compound & space group & system & theory & remark & computed bandgap energy [eV] & lab value \\
\hline
C5FeO5 & C2/c & 8 GPa & optB86b-vdW & - & 3.37 & - \\
VCoGe & Pnma & - & DFT (PBEsol) & - & 0.00 & - \\
K2AuCuSe2 & C2/m & +1.5% equibiaxial strain in (010), other strain components zero & PBEsol+D3 & - & 1.44 & - \\
Ti2CoAl5 & P4/mmm & - & LDA+SOC & - & 0.00 & - \\
Sn2SeTe & - & sheet, +2.4% biaxial strain in its plane & r2SCAN-L & - & 0.97 & - \\
Pb4SnS3Se2 & I4/mmm & - & AM05 & doubtful: the gap is so narrow that the bands may be crossed or inverted & 0.04 & - \\
foordite Nb2SnO6 & - & - & HSE06 hybrid DFT & - & 2.51 & optical gap 2.3 eV (powder, diffuse reflectance) \\
Ir4HgGa3 & P4/mmm & - & vdW-DF-cx & - & 0.00 & - \\
HI & Fm-3m & 1.5 GPa & HSE06 hybrid DFT & - & 0.00 & - \\
NbCo4Ti5 & P4/mmm & - & TPSS & - & 0.00 & - \\
BeMn3Te4 & P-4m2 & +1.5% uniaxial strain parallel to [110] & DFT (PBEsol) & - & 0.67 & - \\
CuInS2 & Fdd2 & I-42d ordered phase & HSE06 hybrid DFT & - & 1.24 & CuInS2 (I-42d): band gap 1.5 eV (optical absorption and thermoreflectance) \\
CdHfO3 & R-3 & - & DD-RSH-CAM & - & 5.70 & - \\
C8H10N2O6 & P1 & +2.4% uniaxial strain along [100], other dimensions held & SOGGA & - & 2.63 & - \\
MgLa2SnO6 & R-3 & - & DFT (PBEsol) & - & 4.20 & - \\
C6H6BIO2 & P-1 & 1.5 GPa & MS-B86bl & - & 3.46 & - \\